First-principles data

AMSET (on r²SCAN's bands) predicts that K3Ag(SCN)4 in P21/c has a photodiode electron mobility μ_n of 2.6 cm2/V·s and a hole mobility in the photodiode of 0.1 cm2/V·s.
r2SCAN gives BaGa2Rh2 in Fddd a shear elastic modulus of 30 GPa and an E-modulus of 79 GPa.
phonons at Γ and the response to a field (r²SCAN) predicts that Ca9O2Sn3 in P-3m1 has an ε_s (AMSET input) of 29.6 and an effective polar optical phonon energy of 24 meV.
r2SCAN gives lautite (AsCuS) a formation energy from the elements of -0.24 eV atom⁻¹. Experiment gives it a formation enthalpy of -64.11 kJ/mol, or -0.2215 eV/atom (298 K, EMF with Cu+ solid electrolyte).
r²SCAN+rVV10 predicts that the (0001) facet of lead zirconate in R-3 has a VBM depth below vacuum of 4.90 eV.
r²SCAN+rVV10 gives CaClO2Sb in Cmcm a cell volume per atom of 16.9 Å³/atom.
AMSET without the carriers' screening of phonons (r²SCAN's bands fitted to HSE06's, with spin-orbit coupling) gives Bi3ScSe6 in P21/m an AMSET-predicted Seebeck coefficient α at n_h = 10¹⁹ cm⁻³ and T = 600 K of 358 μV K⁻¹, a 1/τ_POP (holes, pure crystal, 600 K) of 277.3 per ps, a POP share of the total hole scattering rate at 600 K (pure crystal) of 93 %, a best-to-worst-axis S²σ ratio at 600 K from AMSET, at the hole concentration that maximises the best-axis S²σ of 1000 and a hole conductivity σ_p from AMSET (10¹⁹ holes/cm³, 600 K) of 8 S/cm.
r2SCAN predicts that Ni7Si in Fm-3m has a magnetic moment per atom of 0.46 Bohr magnetons per atom.
r²SCAN+rVV10 gives BaCaO6Ti2 in I4mm a cell volume per atom of 12.3 Å³/atom.
r2SCAN gives the (211) facet of Th2Tl in I4/mcm a work function φ of 3.55 eV.
r²SCANh, of the electrons alone, at long wavelengths gives Ge3O8Sr2 in C2/m a birefringence magnitude of 0.071 and an index of refraction of 1.813.
r²SCAN+rVV10 gives the (01-12) facet of HgMgSSe in P3m1 a surface energy σ of 0.56 J m⁻².
r²SCAN+U gives CaFe2MgO12Ti4 in Immm (remark: the magnetic order is undecided) a site magnetic moment (max.) of 3.41 Bohr magnetons, a magnetization of 0.45 T and a lowest energy among non-FM spin configurations, referenced to FM of 0.0 meV per magnetic atom.
r²SCAN+U with independent particles and HSE06's gap, at long wavelengths predicts that CuFeO3 in C2/m (gap: HSE06, wavelength: 193, thickness: 500) has a static refractive index in the independent-particle approximation of 3.03 and a zero-frequency birefringence at the independent-particle level of 0.892.
r2SCAN predicts that Ta4MoMn in P4/mmm has a shear elastic modulus of 92 GPa and an E-modulus of 243 GPa.
r²SCAN+rVV10 gives Ba2Bi3 in Immm a theoretical density of 7.76 g/cm^3, an energy relative to competing phases of -14 meV/atom, a cohesive energy (E_coh) of 3.35 eV atom⁻¹ and an electronic DOS g(E_F) of 0.45 per eV per atom.
linear response in r²SCAN predicts that FeB-type zirconium monogermanide has an electron-phonon mass enhancement parameter λ of 0.14.
AMSET without the carriers' screening of phonons (r²SCAN's bands fitted to HSE06's, with spin-orbit coupling) gives O8Sr2Ti3 in C2/m an AMSET-calculated hole mobility μ_h at 900 K of 0.0 cm2/V·s, a (S²σ)_max for hole doping (AMSET, T = 900 K) of 1.9 μW/(cm K²), an AMSET-predicted Seebeck coefficient α at n_h = 10¹⁹ cm⁻³ and T = 900 K of 619 μV K⁻¹, a dimensionless figure of merit at 900 K, optimized over hole concentration, for an assumed phonon thermal conductivity of 0.16, an AMSET hole mobility along the second-best axis at 900 K of 0.0 cm2/V·s and a 1/τ_POP (holes, pure crystal, 900 K) of 1104.5 per ps.
r2SCAN gives IrMoTi2 in Fm-3m a formation energy from the elements of -0.68 eV atom⁻¹.
r²SCAN+rVV10 gives the (21-31) facet of CsSn6Te8 in P-3 a surface energy σ of 0.36 J m⁻².
Boltzmann equation in the hybrid HSE06 predicts that Zn2SeS in P-4m2 has a relative coherence contribution to the lattice thermal conductivity at room temperature (BTE, HSE06) of 0.00 %, a κ_L,max/κ_L,min at room temperature (HSE06, BTE) of 1.16, a κ_L along the lowest-κ_L direction (HSE06, 300 K) of 16.8 W/m·K, a mean frequency-normalised phonon linewidth at room temperature from HSE06 Boltzmann transport of 1.40 % and an average lattice thermal conductivity at room temperature from the Boltzmann transport equation (HSE06) of 18.56 W/m·K.
Boltzmann equation in the hybrid HSE06 gives geikielite (MgTiO3) in R-3 a proportion of κ_lat carried by interband phonon tunnelling at room temperature in HSE06 of 5.21 %, a κ_L,max/κ_L,min at room temperature (HSE06, BTE) of 1.10, a smallest principal value of the HSE06 BTE lattice thermal conductivity tensor at room temperature of 10.48 W/m·K, a mean phonon Γ/ω (HSE06, 300 K) of 1.9 % and an average lattice thermal conductivity at room temperature from the Boltzmann transport equation (HSE06) of 11.14 W/m·K. Experimentally, MgTiO3 (R-3) has a thermal conductivity of 7.53 W/(m K) (commercial dielectric ceramic grade).
r2SCAN predicts that 2H AlCu3 martensite has a formation energy from the elements of -0.20 eV atom⁻¹. Experimentally, AlCu3 (phase not stated) has a formation enthalpy of -16.8 kcal/mol (298 K).
r2SCAN predicts that AlFe7 in Im-3m has a bulk elastic modulus of 173 GPa.
r²SCAN+U with independent particles and r²SCAN+U's gap, where absorption reaches 1 per μm gives MgNi4O8 in R-3m (gap: own, wavelength: 589, thickness: 500) (remark: 0.75 eV above the gap) a photon energy at which the absorption coefficient reaches 1 μm⁻¹ of 1.53 eV.
r2SCAN predicts that the (110) surface of NaY(SeO3)2 in Pna21 has a VBM depth below vacuum of 6.00 eV.
r2SCAN gives ordered Hf0.5Zr0.5O2 in P-1 a theoretical density of 7.93 g/cm^3, an energy relative to competing phases of 1 meV/atom and a cohesive energy (E_coh) of 7.68 eV atom⁻¹.
HSE06 gives double perovskite CaO6Sr2U a calculated VBM–CBM gap of 4.14 eV.
DD-RSH-CAM with spin-orbit coupling gives P4Se5 in P21 a calculated VBM–CBM gap of 2.62 eV.
r2SCAN predicts that WPt5P in P4/mmm has a cell volume per atom of 15.3 Å³/atom.
r2SCAN predicts that the (211) facet of Au2Mn in I4/mmm has a surface energy σ of 1.24 J m⁻².
HSE06 gives O8RbV3 in P21/m (temperature: 300) a lattice thermal conductivity along the c axis at room temperature (BTE, HSE06) of 0.49 W/m·K.